First-principles data

| formula | space group | system | theory | remark | result | experiment |
|---|---|---|---|---|---|---|
| fluorite-type SrCl2 | Fm-3m | Lu substituting for Sr, 1 in 16 | DFT-PBEsol | doubtful: the moment doesn't fit the electron count, so bands are partly filled on this k-mesh | calculated widest band gap in the vicinity of the Fermi level 4.965 eV; calculated energy of the lowest unoccupied state relative to the highest occupied state 0.000 eV | undoped SrCl2 (Fm-3m): band gap = 7.5 eV |
| In3AlAs4 | #25 | - | rSCAN | - | calculated widest band gap in the vicinity of the Fermi level 0.366 eV; calculated energy of the lowest unoccupied state relative to the highest occupied state 0.366 eV | - |
| TiSi5C6 | #156 | scandium replacing titanium (Sc(Ti)), substitution level 1/4 | hybrid DFT (HSE06) | - | calculated widest band gap in the vicinity of the Fermi level 1.260 eV; calculated energy of the lowest unoccupied state relative to the highest occupied state 0.319 eV; net spin magnetization integrated over the cell 1 μB; largest local spin magnetic moment μ_spin 0.300 μB | - |
| tetragonal strontium magnesium molybdate | - | neutral strontium-on-magnesium antisite defect (Sr(Mg)), 40-atom simulation cell | HSE06@PBE | - | calculated widest band gap in the vicinity of the Fermi level 3.964 eV; calculated energy of the lowest unoccupied state relative to the highest occupied state 3.964 eV | undoped Sr2MgMoO6 (I4/m): band gap = 2.7 eV (powder, diffuse reflectance) |
| Al2BN3 | - | 2D sheet | HSE06@PBE | - | calculated widest band gap in the vicinity of the Fermi level 4.377 eV; calculated energy of the lowest unoccupied state relative to the highest occupied state 4.377 eV | - |
| Ba2LaTaO6 | #6 | neutral tantalum interstitial (Ta(i)), 30-atom simulation cell | HSEsol | - | calculated widest band gap in the vicinity of the Fermi level 1.628 eV; calculated energy of the lowest unoccupied state relative to the highest occupied state 1.196 eV; net spin magnetization integrated over the cell 1 μB; largest local spin magnetic moment μ_spin 0.442 μB | - |
| SnGeO4 | #65 | neutral tin-site vacancy (V(Sn)), 24-atom simulation cell | LAK | doubtful | calculated widest band gap in the vicinity of the Fermi level 1.186 eV | - |
| In6P5As | #21 | neutral indium-site vacancy (V(In)) (next to 4 P), 24-atom simulation cell | DFT (LDA) | doubtful | calculated widest band gap in the vicinity of the Fermi level 0.364 eV | - |
| SnSi4C5 | #160 | germanium replacing silicon (Ge(Si)) (site 2 of 4), substitution level 1/12 | DFT-PBE | doubtful | calculated widest band gap in the vicinity of the Fermi level 0.897 eV | - |
| GeSi3O8 | #12 | neutral oxygen-site vacancy (V(O)) (site 3 of 3), 36-atom simulation cell | HSE06@PBE | - | calculated widest band gap in the vicinity of the Fermi level 5.277 eV; calculated energy of the lowest unoccupied state relative to the highest occupied state 5.277 eV | - |
| TiSn3S7Se | Cm | neutral Sn vacancy (next to 6 S), 24-atom cell | DFT-PBEsol | - | calculated widest band gap in the vicinity of the Fermi level 0.691 eV; calculated energy of the lowest unoccupied state relative to the highest occupied state 0.691 eV | - |
| germanium nitride | #220 | - | LAK | - | calculated widest band gap in the vicinity of the Fermi level 2.358 eV; calculated energy of the lowest unoccupied state relative to the highest occupied state 2.358 eV | - |
| wurtzite MgO | P63mc | neutral O vacancy, 36-atom cell | hybrid DFT (HSE06) | - | calculated widest band gap in the vicinity of the Fermi level 2.977 eV; calculated energy of the lowest unoccupied state relative to the highest occupied state 2.977 eV | undoped MgO (magnesia, Fm-3m): band gap = 7.8 eV |
| InGaTe2 | P-6m2 | - | HSE06@PBE | - | calculated widest band gap in the vicinity of the Fermi level 0.728 eV; calculated energy of the lowest unoccupied state relative to the highest occupied state 0.728 eV | - |
| CdZn4SSe4 | #8 | neutral selenium interstitial (Se(i)), 30-atom simulation cell | PBE0@PBE | - | calculated widest band gap in the vicinity of the Fermi level 2.723 eV; calculated energy of the lowest unoccupied state relative to the highest occupied state 2.723 eV | - |
| ZrSnS4 | P-3m1 | neutral S-on-Sn antisite, 24-atom cell | HSE06@PBE | - | calculated widest band gap in the vicinity of the Fermi level 1.682 eV; calculated energy of the lowest unoccupied state relative to the highest occupied state 1.682 eV | - |
| Zn3SeTe2 | P3m1 | neutral O interstitial, 36-atom cell | DFT (r2SCAN) | - | calculated widest band gap in the vicinity of the Fermi level 1.225 eV; calculated energy of the lowest unoccupied state relative to the highest occupied state 1.225 eV | - |
| InGaAl2Sb4 | #8 | tellurium replacing antimony (Te(Sb)) (next to 3 Al and 1 In), with 12.5% tellurium | DFT (r2SCAN) | - | calculated widest band gap in the vicinity of the Fermi level 0.677 eV; calculated energy of the lowest unoccupied state relative to the highest occupied state 0.000 eV | - |
| WMoS3Se | #156 | neutral lithium at an interstitial site (Li(i)), 24-atom simulation cell | DFT (LDA) | - | calculated widest band gap in the vicinity of the Fermi level 0.730 eV; calculated energy of the lowest unoccupied state relative to the highest occupied state 0.000 eV | - |
| CdZnSSe | #156 | - | DFT-PBE | - | calculated widest band gap in the vicinity of the Fermi level 1.240 eV; calculated energy of the lowest unoccupied state relative to the highest occupied state 1.240 eV | Cd0.5Zn0.5S0.5Se0.5 (wurtzite, P63mc): band gap = 2.45 eV (film, 300 K, optical transmission) |
| Ti2Pt2SiGe | P-4m2 | - | DFT (LDA) | - | calculated widest band gap in the vicinity of the Fermi level 0.837 eV; calculated energy of the lowest unoccupied state relative to the highest occupied state 0.837 eV | - |
| TiGeO4 | #15 | - | vdW-DF-cx | - | calculated widest band gap in the vicinity of the Fermi level 2.668 eV; calculated energy of the lowest unoccupied state relative to the highest occupied state 2.668 eV | - |
| LaYTa2O8 | #5 | - | DFT (r2SCAN) | - | calculated widest band gap in the vicinity of the Fermi level 4.572 eV; calculated energy of the lowest unoccupied state relative to the highest occupied state 4.572 eV | - |
| Ba2BiTaO6 | #6 | neutral barium-site vacancy (V(Ba)), 30-atom simulation cell | DFT-PBE | - | calculated widest band gap in the vicinity of the Fermi level 2.499 eV; calculated energy of the lowest unoccupied state relative to the highest occupied state 0.207 eV | Ba2BiTaO6 (R-3): band gap = 3.2 eV (film, 40 nm, optical absorption) |